First-principles data

At the DFT-r2SCAN level, Nb2Ni11Ga7 (P-3m1) shows a calculated band gap of 0.00 eV. At the DFT-r2SCAN level, tetragonal BaMg4Ge3 (P4/mmm, No. 123) shows a magnetic moment of 0.00 μB per atom. At the G0W0 with spin-orbit coupling level, monoclinic NaPb2IO6 (P21/c, No. 14) shows a calculated band gap of 4.66 eV. At the DFT-r2SCAN level, K2Te3 (Pnma) shows a magnetic moment of 0.00 μB per atom. According to DFT-r2SCAN, rhombohedral strontium arsenate (R-3m, No. 166) has an electron effective mass of 0.43 electron masses. At the DFT-PBEsol level, cubic Sm3Er3Tl2 (Im-3m, No. 229) shows a mean linear thermal expansion at 300 K in the full quasi-harmonic approximation by PBEsol of 15.0 10⁻⁶/K and a share of the other modes' expansion at 300 K that stiffening modes cancel, by PBEsol of 0.0 %. At the anisotropic Eliashberg theory in PBEsol level, PbPdTe (P213) shows a superconducting temperature by anisotropic Eliashberg theory of 0.0 K. According to r2SCAN+rVV10, cubic Cs2Sn2S3 (I213, No. 199) has a density-of-states mass of the electrons of 1.85 mₑ, an electron mass in the lightest direction of 0.67 mₑ, an electron mass in the heaviest direction of 0.67 mₑ, an electrons' distance to the next band at their edge of 0.07 eV, a density-of-states mass of the holes of 0.44 mₑ and a hole mass in the lightest direction of 0.48 mₑ. Experimentally, SiS2 (Ibam) has a density of 2.02 g/cm³ (orthorhombic) and a cohesive energy of 4.21 eV per atom (heats of formation). According to r2SCAN+rVV10, orthorhombic silicon disulfide (Ibam, No. 72) has a density of 2.10 g/cm³, an energy above competing phases of 7 meV/atom and a cohesive energy of 4.40 eV/atom. At the DFT-r2SCAN level, hexagonal Sc3CuAl3Ge2 (P-62m, No. 189) shows a volume of 17.2 Å³ per atom. According to HSE06+D3, tetragonal lead fluorobromide (P4/nmm, No. 129) has a calculated band gap of 3.54 eV. At the DFT-r2SCAN level, tetragonal CaMg4Sn2Ge (P4/mmm, No. 123) shows a highest vibration at Γ, without the longitudinal shift of 286 cm⁻¹, a lowest optical vibration of 33 cm⁻¹ and a frequency of Ca in step with its own copies of 98 cm⁻¹. According to the Bethe-Salpeter equation (on r2SCAN's bands), CuInCl4 (I-4) has a binding energy of the lowest singlet exciton by the Bethe-Salpeter equation of 0.620 eV, a height of the first bright exciton above the lowest singlet of 0.000 meV, a total oscillator strength of the first bright exciton of 0.19 per nm³ and a height of the lowest singlet exciton above the lowest triplet of 61.6 meV. According to DFT-r2SCAN, K2Hg3Se (P-62m) has a volume of 29.6 Å³ per atom. When ZnSO4 (Pnma) is measured, the volume is 11.55 Å³/atom (diffraction). According to r2SCAN+rVV10, ZnSO4 (Cmcm) has a volume of 10.9 Å³ per atom. According to r2SCAN+rVV10, orthorhombic Sr2OI2 (Ibam, No. 72) has a formation energy of -2.43 eV per atom. In the lab, Nd2Ti2O7 (P21/m) shows a density of 5850 kg/m³, or 5.85 g/cm³. At the DFT-r2SCAN level, monoclinic neodymium dititanate (P21/c, No. 14) shows a density of 6.05 g/cm³. At the DFT-r2SCAN level, trigonal NaIrPbH6 (P3m1, No. 156) shows a formation energy of -0.17 eV per atom. At the DFT-r2SCAN level, cubic PtGeS (P213, No. 198) shows a density of 9.69 g/cm³, an energy above competing phases of 18 meV/atom and a cohesive energy of 4.83 eV/atom. At the r2SCAN+rVV10 level, monoclinic rubidium hydrosulfide (P21/m, No. 11) shows a magnetic moment of 0.00 μB per atom. According to scattering in proportion to the density of states in r2SCAN with spin-orbit coupling, stannite CZTS (temperature: 600) has a Seebeck coefficient without doping at 600 K, with scattering in proportion to the density of states of -248 μV/K. At the anisotropic Eliashberg theory in PBEsol level, LiN (I-4m2) shows a superconducting temperature by anisotropic Eliashberg theory of 0.0 K. According to linear response in PBEsol, tetragonal YTh (P4/mmm, No. 123) has an electron-phonon coupling λ of 0.69. At the an independent-particle absorption spectrum (r2SCAN+rVV10, shifted to HSE06's gap) level, orthorhombic Ba2GaSbS5 (Pnma, No. 62) shows a birefringence at 589 nm of 0.122, a refractive index at 589 nm of 2.57 and a calculated height of the onset of absorption above the band gap of 0.10 eV.